Computed values

CuPN2 (space group I-42d, no. 122), -0.8% isotropic strain within the (100) plane
functional: GLLB-SC
m_e*: 0.43 mₑ

ordered Sn0.5Si0.5O2 (space group P321, no. 150)
functional: DFT (r2SCAN)
m_e*: 0.69 mₑ

C8H4Cr2O8P2 (space group Cmce, no. 64)
functional: r²SCAN+rVV10
remark: doubtful
m_e*: 8.41 mₑ

ordered Al0.8Ga0.2As (space group I-4, no. 82)
functional: DFT (r2SCAN)
remark: doubtful
m_e*: 0.32 mₑ

β-CuCNS (space group R3m), -0.8% uniaxial strain along [11-20]
functional: DFT (PBEsol)
remark: doubtful
m_e*: 1.38 mₑ

CaCdZn2O4 (space group P3m1, no. 156)
functional: DFT (PBEsol)
m_e*: 0.24 mₑ

ZrS3 (space group Cmcm, no. 63)
functional: r²SCAN+D3(BJ)
m_e*: 0.77 mₑ

Mg3GeZn3O7 (space group R3m, no. 160)
functional: DFT (r2SCAN)
remark: doubtful
m_e*: 0.86 mₑ

NiSeBr (space group C2/m), on the lattice of PdSeBr
functional: HLE16
remark: doubtful: the gap is so narrow that the bands may be inverted
m_e*: 1.09 mₑ

BeHg3S4 (space group P-43m)
functional: DFT (PBEsol)
m_e*: 0.09 mₑ

BaHTeI (space group P63mc, no. 186)
functional: DFT-LDA
remark: doubtful: it relaxed to a cell whose proportions differ from the given one's by over 8%
m_e*: 0.47 mₑ

scheelite-type YVO4 (space group I41/a, no. 88)
functional: DFT (r2SCAN)
remark: doubtful
m_e*: 3.17 mₑ

Bi2O2Se (space group I4/mmm, no. 139), +1.5% [100] uniaxial strain, lateral dimensions fixed
functional: DFT (PBEsol)
remark: doubtful: the gap is so narrow that the bands may be inverted
m_e*: 0.15 mₑ
observed: unstrained Bi2O2Se (body-centred tetragonal, I4/mmm): electron mass = 0.14 m_e (single crystal, in the basal plane, 10 K, ARPES)

TlTaO4 (space group P2/c, no. 13)
functional: vdW-DF3-opt2
m_e*: 0.61 mₑ

Na2AlH5 (space group P4/mmm, no. 123)
functional: hybrid DFT (HSE06)
m_e*: 0.44 mₑ

InGaS3 (space group Cmc21, no. 36), +1.2% isotropic strain within the (010) plane
functional: r²SCAN+D3(BJ)
m_e*: 0.23 mₑ